CHGNet 0.3.0 (machine-learned potential) gives VCo (Pm-3m) (uniaxially strained by -1% along [110]) a strain energy of -0.446 meV atom⁻¹ and a uniaxial stress (tension positive) of 1.425 GPa.
SevenNet-0 (machine-learned potential) gives Sn2SrBaBr12 (R-3m) (remark: doubtful: it relaxed to a cell whose proportions differ from the given one's by over 8%) a lowest optical phonon frequency at Γ (imaginary shown as negative) of 10.47 1/cm.
GFN1-xTB (tight binding) gives B7NAs6 (I-4m2) (remark: without LO-TO splitting) a top zone-centre optical mode of 815 1/cm.
PBEsol predicts that hexagonal delafossite CuScO2 ([1-100]–[11-20] shear strain: +3.6%) has a calculated direct gap Eg,dir of 2.291 eV. In experiments on unstrained CuScO2 (3-layer polytype, R-3m), the optical gap is 3.88 eV (powder, UV-vis absorption spectra).
PBEsol predicts that Ca4Zn2As2BiSb (Cm) has a hole effective mass (harmonic mean over directions) of 0.260 m0.
MS0 gives Lu3PBi2 (P-3m1) (remark: doubtful: it includes the strain energy of another functional's geometry) a formation energy of -1.02 eV/atom.
r2SCAN predicts that SnGe2SiSe8 (P-4) ((100) biaxial strain, ε = +1%) has a calculated electronic band gap of 2.04 eV.
r2SCAN gives MgBe4SSe4 (R3m) an average volume per atom of 18.3 Å3/atom.